GdIr4Ge2 (space group P42/mnm) by PBE+U → magnetic moment 1.00 μB per atom
B2 NiMn by r2SCAN → magnetic moment 2.33 μB per atom
orthorhombic V2In3MnO9 (space group Ama2) by PBE+U → magnetic moment 0.00 μB per atom
FeCo2Ni (space group P4/mmm) by r2SCAN → magnetic moment 1.76 μB per atom
FeCO3 (space group R-3c), on the lattice of CoCO3 by PBE → magnetic moment 0.80 μB per atom
tetragonal PdCo2Ni (space group P4/mmm) by PBEsol (remark: doubtful) → magnetic moment 1.10 μB per atom
tetragonal MnFeO2 (space group I4_1/amd) by PBEsol → magnetic moment 2.11 μB per atom
NbV3O8 (space group Cm), spins alternating (010) planes by r2SCAN → magnetic moment 0.00 μB per atom
orthorhombic CoAg (space group Pmm2), fixed CoCu cell by PBEsol → magnetic moment 0.70 μB per atom
tetragonal MnFe2Ni2 (space group P4/mmm) by PBE (remark: doubtful) → magnetic moment 1.16 μB per atom
Mn2AsPO6, nanosheet by HSE03 (remark: not the ground state) → magnetic moment 1.00 μB per atom
face-centered cubic Er, uniaxial [001] strain of -0.8% by r2SCAN+D4 → magnetic moment 2.94 μB per atom; vs measured: unstrained Er (P63/mmc): saturation moment per atom 9.1 μB (0 K)
HfV3N4 (space group Cmmm) by PBEsol → magnetic moment 0.09 μB per atom
cubic EuH2 (space group Fm-3m) by PBEsol → magnetic moment 2.31 μB per atom
monoclinic FeCo2NiB2 (space group Cm) by LAK → magnetic moment 0.95 μB per atom
Mn2PBiS6, nanosheet by r2SCAN → magnetic moment 0.80 μB per atom
CrZrCN (space group R3m), -1.5% biaxial strain in the (0001) plane, other dimensions held by LDA (remark: not the ground state) → magnetic moment 0.46 μB per atom
NiPt (space group P3m1), spins alternating (11-20) planes by PBE → magnetic moment 0.00 μB per atom; vs measured: Ni0.5Pt0.5 (alloy, Fm-3m): saturation moment per atom 0.22 μB (average moment per atom)
MnNiP (space group P-62m), -3.6% biaxial strain in the (0001) plane by LDA → magnetic moment 0.00 μB per atom
hexagonal MnMoN2 (space group P-6m2), at 9 gigapascals by HSEsol → magnetic moment 0.00 μB per atom
orthorhombic AgCuVO4 (space group Pnma) by PBE+U → magnetic moment 0.00 μB per atom
orthorhombic CoCu2Ni (space group Cmmm) by PBEsol → magnetic moment 0.52 μB per atom
monoclinic Ni2AuAg (space group P2/m) by AM05 → magnetic moment 0.17 μB per atom
rhombohedral Ba3Mn2O8 (space group R-3m) by revPBE → magnetic moment 0.31 μB per atom
trigonal MnFePtNi9 (space group P3m1), (0001)-plane biaxial strain: -1.6% by PBEsol → magnetic moment 0.98 μB per atom
Ca2RuNbO6 (space group I4/m) by revPBE → magnetic moment 0.10 μB per atom
cubic Fe5ZnO8 (space group F-43m), uniaxial [110] strain of +1.2% by PBE → magnetic moment 1.00 μB per atom; vs measured: unstrained Zn0.5Fe2.5O4 (alloy, spinel, Fd-3m): saturation moment per atom 0.829 μB
hexagonal VSiC2 (space group P6_3mc), fixed ZrSiC2 cell by r2SCAN → magnetic moment 0.25 μB per atom
cubic Mo4Mn2C (space group Fd-3m) by PBE → magnetic moment 0.32 μB per atom
rutile-type NiF2, (001)-plane biaxial strain: -1.6% by r2SCAN → magnetic moment 0.00 μB per atom
Ba2RuTaO6 (space group P4/mmm), +3% biaxial strain in the (001) plane, other dimensions held by PBE → magnetic moment 0.13 μB per atom
anti-ThCr2Si2-type Er2BiO2 (space group I4/mmm), at 8 gigapascals by PBEsol → magnetic moment 1.15 μB per atom